Simulation summary

[DFT-HSE06] SnTi3 (space group Pm-3m, #221), biaxial ε_∥ = +0.8%, (001) plane: Fermi-surface average of v_F = 2.255 10⁵ m/s, E_strain = 0.813 meV/atom, avg. in-plane stress (+ = tension) = 0.737 GPa
[r2SCAN-L] ZnTi2N MAX phase, +2.25% shear deformation between [0001] and [11-20]: mean density of states in a window of roughly ±0.2 eV centred on E_F = 0.539 states/eV per atom
[PET-OMat-S (machine-learned potential)] AlIrNbLi (space group P4/nmm, #129): V/N = 15 Å³/atom
[HSEsol] Ga2Ir2La (space group P4/nmm, #129): V/N = 18 Å³/atom
[DFT-PBEsol] SrPb4Te5 (space group R-3m, #166), biaxial ε_∥ = +1.6%, (0001) plane: V/N = 35 Å³/atom
[DFT-r2SCAN] NiPd2ZrSi4 (space group Pm, #6), ε_biax = +2.25% in the (100) plane, all other strains zero: mean nearest-neighbor separation = 2.388 Å, smallest first-neighbour distance of zirconium = 2.691 Å, maximum distance from Zr to its first-shell neighbors = 3.287 Å
[r2SCAN+rVV10] ordered TiSe1.2Te0.8 (space group P-3m1, #164): V/N = 24 Å³/atom
[HSE03] ErKS2 (space group P63/mmc, #194): V/N = 26 Å³/atom; vs experiment: ErKS2 (R-3m): volume 25.17 Å³/atom (296 K, diffraction)
[DFT-PBEsol] AlAgMgSe3 (space group Cm, #8), -3% [010] uniaxial strain, lateral dimensions fixed: conduction-band effective mass = 0.14 m₀
[DFT-r2SCAN] Al5Co (space group P-3m1, #164), lattice parameters set to PtAl5 values: mean density of states in a window of roughly ±0.2 eV centred on E_F = 0.450 states/eV per atom, spin polarization around the Fermi energy = -23.81 %, maximum spin magnetic moment on a single atom = 1.077 μ_B
[DFT-r2SCAN] CoPt2Fe (space group Pmmm, #47) (remark: without LO-TO splitting): highest-frequency Γ mode without LO–TO splitting = 235 cm⁻¹
[PET-OMAD-S (machine-learned potential)] ordered Cd0.6Mg0.4S0.6Te0.4 (space group I-4m2, #119): bulk modulus K = 49 GPa
[PET-MAD-S 1.6 (machine-learned potential)] ordered Cd0.25Mg0.75S0.75Se0.25 (space group Amm2, #38): formation energy from the elements = -1.4 eV per atom
[PET-MAD-S 1.6 (machine-learned potential)] ordered Hf2In0.5Ga0.5 (space group Cmmm, #65): bulk modulus K = 111 GPa
[v2-sregTM] manganese tetraboride (MnB4) (space group Pnnm, #58), +1.5% strain applied along the [001] axis: total magnetic moment per atom = 0.1 μ_B/atom
[HISS] IrLiS2 (space group P-3m1, #164): V/N = 16 Å³/atom
[r2SCAN+D3(BJ)] anorpiment (As2S3) (space group P-1), at 1 GPa: V/N = 23 Å³/atom; vs experiment: As2S3 (P-1) at ambient pressure: volume 24.42 Å³/atom (diffraction)
[DFT-HSE06] SrPbH2O2ClBr (space group P3m1): conduction-band effective mass = 0.51 m₀
[MACE-MPA-0 (machine-learned potential)] ordered ZnPbS0.5Se1.5 (space group P3m1, #156) (remark: without LO-TO splitting): highest-frequency Γ mode without LO–TO splitting = 288 cm⁻¹
[SevenNet-0 (machine-learned potential)] AlInCdSe4 (space group I-4, #82): Voigt–Reuss–Hill shear modulus = 13.52 GPa, aggregate Young's modulus Y (VRH) = 34.19 GPa, second-order elastic constant C11 = 34.26 GPa, second-order elastic constant C12 = 15.78 GPa, second-order elastic constant C13 = 19.97 GPa, second-order elastic constant C33 = 39.68 GPa
[PBEsol+DMFT] CuCo4Sr2Sb3 (space group P-4m2, #115): theoretical band gap = 0.0 eV
[r2SCAN+rVV10] Ac2SeTeF2 (space group P-3m1, #164): conduction-band effective mass = 0.34 m₀
[DFT-HSE06] ordered LaAs0.125P0.375Sb0.5 (space group I4/mmm, #139): formation energy from the elements = -1.6 eV per atom
[DFT-r2SCAN] MoW2SiC4 (space group P3m1, #156), P3m1 ordered phase, 20% dissimilar pairs: theoretical band gap = 0.0 eV
[DFT-PBEsol] Li5PS4Cl2 (space group Amm2, #38), -4.5% strain applied along the [010] axis: unit cell dimension a = 7.213 Å, unit-cell edge length b = 9.804 Å, cell length c = 6.013 Å, ρ = 2.068 g/cm³, mean nearest-neighbor separation = 2.215 Å, smallest first-neighbour distance of phosphorus = 2.050 Å
[MACE-MPA-0 (machine-learned potential)] Pt3W (space group R-3m, #166): second-order elastic constant C44 = 61.59 GPa, polycrystalline Poisson's ratio ν (Hill average) = 0.369, speed of sound (longitudinal, polycrystalline) = 4.265 km/s, isotropic aggregate V_S = 1.943 km/s, Debye temperature Θ_D from the average sound velocity = 260.4 K
[DFT-PBEsol] CaBSbO5 (space group P3121, #152): formation energy from the elements = -2.1 eV per atom
[DFT-HSE06] Sc3Te2Se2 (space group C2/m, #12): mean density of states in a window of roughly ±0.2 eV centred on E_F = 0.261 states/eV per atom
[PET-OMat-S (machine-learned potential)] Bi3Mg4Cs (space group P4/mmm, #123): lowest zone-centre optic mode frequency (negative when imaginary) = 33.78 cm⁻¹
[DFT-r2SCAN] CdK2SiTe4 (space group I-42m, #121) (remark: doubtful): hole effective mass (harmonic mean over directions) = 0.710 m₀
[AM05] RhLi3O4 (space group I4/mmm, #139): total magnetic moment per atom = 0.2 μ_B/atom
[rev-vdW-DF2] CuSn2O3 (space group P4mm): mean density of states in a window of roughly ±0.4 eV centred on E_F = 0.294 states/eV per atom